{"formula": "Ge2IrPdRu4", "sg": "No. 115", "case": "keeping the Fe4IrPdGe2 lattice", "xc": "HSE03", "remark": "doubtful: it relaxed to a cell whose proportions differ from the given one's by over 8%", "calculated band gap [eV]": 0.00}
{"formula": "Cd2HgTe4Zn", "sg": "No. 8", "xc": "AK13", "calculated band gap [eV]": 1.24}
{"formula": "brannerite-type ZnV2O6", "sg": "C2/m", "case": "+3% biaxial strain in the (010) plane, other dimensions held", "xc": "PBEsol", "calculated band gap [eV]": 2.27, "experiment": "unstrained ZnV2O6 (C2/m): band gap 2.09 eV (powder, diffuse reflectance)"}
{"formula": "Sr4MgO5", "sg": "I4/m", "xc": "HSE06", "calculated band gap [eV]": 5.04}
{"formula": "Ca2CoO6Zn", "sg": "No. 12", "xc": "LDA", "calculated band gap [eV]": 0.00}
{"formula": "Lu2S7Zr2", "sg": "No. 227", "xc": "PBEsol", "calculated band gap [eV]": 0.24}
{"formula": "CaAgAsS4", "sg": "I-4", "case": "I-4 order with 78% unlike pairs", "xc": "HSE06", "remark": "doubtful: the cells may differ in a second way, such as a distortion that only some of them made, so their differences needn't come from the stated change", "calculated band gap [eV]": 2.24}
{"formula": "Al3Rh5", "sg": "No. 65", "case": "+2% (010) biaxial strain, out-of-plane dimension fixed", "xc": "BLYP", "calculated band gap [eV]": 0.00}
{"formula": "Bi2InTe4", "sg": "No. 55", "xc": "HSE06", "calculated band gap [eV]": 0.00}
{"formula": "S2W", "case": "2D slab", "xc": "LDA", "calculated band gap [eV]": 2.00}
{"formula": "Sb2Se2Te", "sg": "No. 166", "case": "+2% [11-20] uniaxial strain, lateral dimensions fixed", "xc": "DD-RSH-CAM+SOC", "calculated band gap [eV]": 0.51}
{"formula": "SnU", "sg": "No. 166", "case": "under uniaxial strain of +2.4% in the [0001] direction", "xc": "SOGGA", "calculated band gap [eV]": 0.00}